Compound, Space group, Theory, Bulk modulus B [GPa], expt.
C40 CrSi2, P6222, r2SCAN, 216, bulk modulus = 172 GPa (single crystal)
Ti3Ir3Al2, P4/mmm, r2SCAN, 192, -
Au2BrCl3, P-1, r2SCAN+rVV10, 15, -
Li3P11, Cm, r2SCAN+rVV10, 36, -
TlTaS3, Pnma, r2SCAN+rVV10, 40, -
CuNi3O6, P1, r2SCAN, 115, -
Li5GaF8, P4_332, r2SCAN, 61, -
ThFe4B, P6/mmm, r2SCAN, 149, -